Formula, Symmetry, System, Method, Remark, Result, expt.
Ni1 Ti2, I4/mmm, (001) in-plane biaxial strain of -1.2%, rMS-RPBEl, -, atomic volume 14.5 Å³ per atom, unstrained Ni1 Ti2 (Fd-3m): volume = 15.11 Å³/atom (diffraction)
Li3 Zn1, P-6m2, -, GGA-PBEsol, -, formation enthalpy -0.02 eV per atom, -
Cu1 La2 Pt1, Amm2, -, GGA-PBEsol, -, lowest optical-branch frequency at the BZ center (negative for an imaginary mode) 68.46 cm^-1, -
N1 Sn1 Ti2, R3m, -, GGA-PBEsol, -, formation enthalpy -1.21 eV per atom, -
Ga1 Nb1 Pd2, F222, -, r²SCAN, -, mass density 10.10 g/cm^3; mean nearest-neighbour distance 2.750 Å; Pd–neighbour distance averaged over the 12 closest atoms 2.802 Å; Ga–neighbour distance averaged over the 12 closest atoms 2.802 Å, -
Al1 La1, Pm-3m, constrained to the YAl lattice, GGA-PBEsol, without LO-TO splitting, maximum zone-center phonon frequency (no LO-TO splitting) 253 cm^-1, -
TiAl3 (titanium trialuminide), Pm-3m, constrained to the TiRu3 lattice, HISS+SOC, -, lowest optical-branch frequency at the BZ center (negative for an imaginary mode) 332.1 cm^-1, -
Br1 F4 I3 Rb4, Amm2, -, CAM-B3LYP, -, theoretical bandgap 5.61 eV, -